DFT results

* cubic Hf12Zn12SiN4 (F-43m), NM calculation: r2SCAN density 11.35 g/cm³, cohesive energy 4.74 eV/atom, states at Fermi level 0.411 per eV per atom
* Tl2Cu2GeSe4 (Fmm2): r2SCAN+rVV10 density 7.29 g/cm³, energy above competing phases 23 meV/atom, cohesive energy 3.42 eV/atom
* trigonal PdSb2O6 (P-31m): r2SCAN shear modulus 65 GPa, Young's modulus 169 GPa
* CaCu2O2 (I41/amd), neutral O vacancy, O-rich: r2SCAN defect formation energy 4.03 eV
* Tl4V2O7 (P-3m1): r2SCAN+rVV10 bulk modulus 42 GPa
* rhombohedral Ti3Ir3Al2 (R3m): r2SCAN energy of formation -0.96 eV/atom
* monoclinic NaY4Cu3W8O32 (C2): HSE06 calculated band gap with spin-orbit coupling 2.48 eV, density 7.06 g/cm³, energy above competing phases 43 meV/atom
* trigonal V2Ru3Si (P-3m1), neutral vacancy on the vanadium sublattice: r2SCAN change of the net moment by a vacancy 1.4 μB
* Cu2As2O7 (C2/m): r2SCAN energy of formation -1.10 eV/atom
* PbFCl-type PrOCl (P4/nmm): DD-RSH-CAM (remark: 4f levels left out) calculated band gap 7.09 eV
* ZnSn2O5 (Cmcm): r2SCANh net moment 0.00 μB/atom
* orthorhombic YInSe3 (Pnma): r2SCAN+rVV10 density 6.14 g/cm³, energy above competing phases 72 meV/atom, cohesive energy 4.38 eV/atom
* tetragonal Li2BaGeTe4 (310) surface (I-42m): r2SCAN surface energy 0.38 J/m2
* monoclinic ZrCu (Cm): r2SCAN calculated band gap 0.00 eV
* orthorhombic Sb2TeS2 (Pnma): r2SCAN+rVV10 density 5.34 g/cm³, energy above competing phases 39 meV/atom, cohesive energy 3.07 eV/atom
* monoclinic Co6Al19 (010) surface (C2/m), NM calculation: r2SCAN surface energy 1.40 J/m2
* orthorhombic Ca3Cu4Sn4 (Immm): r2SCAN net moment 0.00 μB/atom
* monoclinic trititanium pentaoxide (C2/m): PBEsol energy of formation -3.06 eV/atom; vs expt.: formation enthalpy -2459 kJ/mol (298 K, Kubaschewski thermochemical tables)
* tetragonal Nb4CoSi (211) surface (P4/mcc), NM calculation: PBEsol work function 4.36 eV
* cubic Lu6Cu23 (Fm-3m): r2SCAN energy of formation -0.20 eV/atom
* Li2TeCl6 (P-31m): r2SCAN+rVV10 (remark: with most of the surface rearranged) mean surface energy of the equilibrium shape 0.17 J/m², share of the equilibrium shape on its main form of face 99 %, flatness of the equilibrium shape 1, elongation of the equilibrium shape 1.62, formation energy of a 5 nm particle -1.310 eV per atom
* B2 NiAl (Pm-3m), (110) surface, slab: large: RPBE adsorption energy of C by RPBE 2.54 eV, adsorption energy of O by RPBE -0.38 eV, adsorption energy of C less that of O by RPBE 2.92 eV
* NdMg2Ag (Fm-3m), (110) surface, slab: large: RPBE adsorption energy of H by RPBE -0.71 eV
* rhombohedral Ca3Au4 (01-12) surface (R-3): r2SCAN surface energy 0.77 J/m2
* orthorhombic YWN2 (110) surface (Pnma): r2SCAN work function 3.43 eV
* tetragonal HfTe4 (P4/mcc): r2SCAN net moment 0.00 μB/atom
* monoclinic Li4Sr3Si2N6 (C2/m): r2SCAN bulk modulus 99 GPa
* cubic Ga4AsP3 (P-43m): HSE06 calculated band gap 1.94 eV; vs expt.: GaP0.75As0.25 (alloy, F-43m): band gap 2.12 eV (300 K, indirect, single-crystal epitaxial film, optical measurement)
* tetragonal Mn2FeGe5 (001) surface (P-4n2): r2SCAN adsorption energy of whole NH3 in r2SCAN -0.86 eV
* orthorhombic Y16NiSi31 (Fmm2), NM calculation: r2SCAN energy of formation -0.60 eV/atom
* trigonal dititanium carbide (R-3m): r2SCAN volume 13.2 Å³/atom
* rhombohedral Sc4P3Te (R-3m): r2SCAN density 4.09 g/cm³, energy above competing phases 17 meV/atom, cohesive energy 5.22 eV/atom, states at Fermi level 0.18 per eV per atom